DFT results

Compound  Symmetry  Case  observed  Method  Volume [Å³/atom]
Ag2HfSe3  C2/m  -  -  HSE06  24.1
BaLiSeF  P4/nmm  -  -  PET-MAD-S 1.6 (machine-learned potential)  21.6
C  R-3m  -  C (Fd-3m): volume = 5.67 Å³/atom (diffraction)  r²SCAN+rVV10  8.9
Cd4Se3Te  Cm  (100) in-plane biaxial strain of -1.2%  -  Stillinger-Weber (force field)  28.7
RhPd3  Cmmm  -  -  PBEsol  14.3
rutile RuO2  -  (001) in-plane biaxial strain of -1%  unstrained RuO2 (P42/mnm): volume = 10.46 Å³/atom (diffraction)  optB88-vdW  10.6
Ag2Sn3SiAs6  P1  -  -  PBEsol  25.9
HfTiAl  P6_3/mmc  -  -  LDA  17.3
CsAlSe2  Immm  at 8 GPa  -  r2SCAN  26.3
Ta4CrW3N4  I4mm  (001) in-plane biaxial strain of -1.5%  -  HSE06  11.8
Au3Cd  I4/mmm  -2% axial strain in the [110] direction  unstrained Au3Cd (P4/mmm): volume = 17.46 Å³/atom (diffraction)  LDA  17.1
Rh8AgAu  P2/m  -  -  PET-OMat-S (machine-learned potential)  14.8